Calculated properties

At the r²SCAN level, Zr2NbMn2 (space group Immm) shows a volume of 17.2 Å³/atom.

According to GGA-PBEsol, Hg2MgSTe2 (space group I-4m2) (-1% biaxial strain parallel to (110)) has a volume of 30.8 Å³/atom.

At the GGA-PBEsol level, MoNi7 (space group P-6m2) (-0.5% biaxial strain parallel to (0001)) shows a volume of 10.8 Å³/atom.

At the PET-OMat-S (machine-learned potential) level, Cd2O10P2U (space group C2/m) shows a volume of 14.9 Å³/atom.

At the LDA level, I4Na2Sn (space group Cmmm) shows a volume of 34.5 Å³/atom.

According to rVV10, C9H6CrO3 (space group P21/m) (at 1 GPa) has a volume of 10.1 Å³/atom. Experiment gives C9H6CrO3 (P21/m) at ambient pressure a volume of 11.10 Å³/atom (100 K, diffraction).

According to GGA-PBEsol, FeMo3 (space group Pm-3n) has a volume of 14.3 Å³/atom.

At the GGA-PBEsol level, GaMn2S4 (space group Fd-3m) (remark: not the ground state) shows a volume of 17.7 Å³/atom.

At the HSE06 level, AuGeMgZn2 (space group I4mm) shows a volume of 18.0 Å³/atom.

According to GFN1-xTB (tight binding), WMo2S2Se4 (space group P3m1) (remark: doubtful: it relaxed to a cell whose proportions differ from the given one's by over 8%) has a volume of 19.2 Å³/atom.

At the r²SCAN level, Ga2In2STe5 (space group Cm) (+1.5% biaxial strain parallel to (100)) shows a volume of 33.8 Å³/atom.

At the r²SCAN level, CoPdSi2Zr (space group F222) shows a volume of 14.5 Å³/atom.